DFT results

Task: estimate the PET-OMAD-S (machine-learned potential) result for PbGe (space group F-43m, no. 216).
Answer: volume 32 Å³/atom

Q: What does DFT (PBE) give for Pb2SnTiO6 (space group P4mm) (+1% biaxial strain in the (001) plane)?
A: The calculated band gap is 2.3 eV.

Q: What does TASK give for GaB2N2P (space group P3m1, no. 156)?
A: The hole mass (harmonic mean over directions) is 0.322 m_e.

Q: What does PBE+D3(BJ) give for NbWMo2S8 (space group Imm2, no. 44) (+1.5% (010) biaxial strain)?
A: The longest distance from Nb to its first shell of neighbours is 2.463 Å and the strain normal to the (010) plane is -0.389 %.

Q: What does rev-vdW-DF2 give for MoTi2Se6 (space group C2/m, no. 12) (constrained to the MoSn2Se6 lattice)?
A: The net magnetic moment is 0.2 μB/atom.

Task: estimate the DFT (PBE) result for CsLuMn2O6 (space group P-6m2, no. 187) (under 1.5 GPa pressure).
Answer: net magnetic moment 0.6 μB/atom

Task: estimate the MACE-MPA-0 (machine-learned potential) result for WMoN2 (space group Pmm2, no. 25) (-0.5% axial strain in the [001] direction).
Answer: energy relative to the unstrained cell 0.392 meV/atom and uniaxial stress, positive in tension -2.575 GPa

Q: What does DFT (PBEsol) give for BaReH9 (space group P63/mmc, no. 194)?
A: The formation energy is -0.3 eV/atom.

Q: What does DFT (PBE) give for SrAu2O4 (space group I41/a, no. 88) (remark: doubtful)?
A: The hole mass (harmonic mean over directions) is 2.545 m_e.

Q: What does r2SCAN meta-GGA give for Ga2Al2N3Sb (space group Pm, no. 6) (-2.25% (001) biaxial strain)?
A: The longest distance from N to its first shell of neighbours is 1.960 Å.

Experimentally, Zn0.75Mg0.25S (alloy, P63mc) has a band gap of 3.95 eV (film, 300 K, optical transmission).
Task: estimate the r²SCAN+D3(BJ) result for MgZn3S4 (space group P3m1) (-2.4% uniaxial strain along [0001]).
Answer: calculated smallest direct gap 3.023 eV

In the lab, TlI (Cmcm) shows a formation enthalpy of -123.8 kJ/mol, or -0.6416 eV/atom (298 K).
Q: What does PET-OMAD-S (machine-learned potential) give for TlI (space group P63/mmc) (remark: doubtful: it includes the strain energy of another functional's geometry)?
A: The formation energy is -0.6 eV/atom.